With optB86b-vdW, we obtain for the point defect Si_Ga (site 2 of 2) in tetragonal Cu1 Ga2 Li1 Se4 [I-4] (sublattice concentration 1/8) a computed largest Eg near the Fermi energy of 0.747 eV and a computed energy separation between the highest filled and lowest empty states of 0.000 eV.
Calculations on a neutral O vacancy in SbPbBiO6 [P312] (27-atom cell) with PBE yield a computed largest Eg near the Fermi energy of 0.941 eV and a computed energy separation between the highest filled and lowest empty states of 0.941 eV.
Experimentally, undoped As1 Ga1 (F-43m) has a band gap of 1.42 eV (298 K, direct). Calculations on the point defect Va_As^0 in tetragonal As1 Ga1 [I-4m2] (32-atom supercell at +1% (001) epitaxial strain) with LDA yield a computed largest Eg near the Fermi energy of 0.500 eV and a computed energy separation between the highest filled and lowest empty states of 0.000 eV.
Calculations on monoclinic As5 Ga5 In1 P1 [Cm] with HSE06 yield a computed largest Eg near the Fermi energy of 1.071 eV and a computed energy separation between the highest filled and lowest empty states of 1.071 eV.
Calculations on tetragonal Al1 In1 Se4 Zn1 [I-4] with B3LYP yield a computed largest Eg near the Fermi energy of 3.004 eV and a computed energy separation between the highest filled and lowest empty states of 3.004 eV.
In experiments on CdAl2Se4 (I-4), the band gap is 3.08 eV (13 K, optical energy gap). With HSE06@PBE, we obtain for thiogallate-type CdAl2Se4 a computed largest Eg near the Fermi energy of 2.967 eV and a computed energy separation between the highest filled and lowest empty states of 2.967 eV.
Experimentally, undoped KTa0.5Nb0.5O3 (alloy) has a band gap of 3.6 eV. With HSE06, we obtain for the point defect P_O (site 5 of 6) in monoclinic K2 Nb1 O6 Ta1 [Pm] (16.7% P substitution) a computed largest Eg near the Fermi energy of 0.639 eV and a computed energy separation between the highest filled and lowest empty states of 0.000 eV.
With PBE0@PBE, we obtain for orthorhombic O4 Si1 Sn1 [Cmmm] a computed largest Eg near the Fermi energy of 4.770 eV and a computed energy separation between the highest filled and lowest empty states of 4.770 eV.
Calculations on orthorhombic Ge1 O4 Sn1 [Cmmm] with HSE06@PBE yield a computed largest Eg near the Fermi energy of 3.074 eV and a computed energy separation between the highest filled and lowest empty states of 3.074 eV.
As measured, Mg0.5Zn0.5O (alloy) has a band gap of 4.5 eV (film). With HSE06+D3(BJ), we obtain for rhombohedral Mg1 O2 Zn1 [R-3m] a computed largest Eg near the Fermi energy of 4.416 eV and a computed energy separation between the highest filled and lowest empty states of 4.416 eV.
With PBE, we obtain for Al substituting for Pb in PbSiC2 [P-4m2] (1 in 8) a computed largest Eg near the Fermi energy of 1.257 eV and a computed energy separation between the highest filled and lowest empty states of 0.000 eV.
Calculations on the point defect Va_As^0 (next to 2 Ga and 2 In) in monoclinic As3 Ga2 In1 [Cm] (30 atoms/cell) with revPBE+D3 yield a computed largest Eg near the Fermi energy of 0.597 eV and a computed energy separation between the highest filled and lowest empty states of 0.000 eV.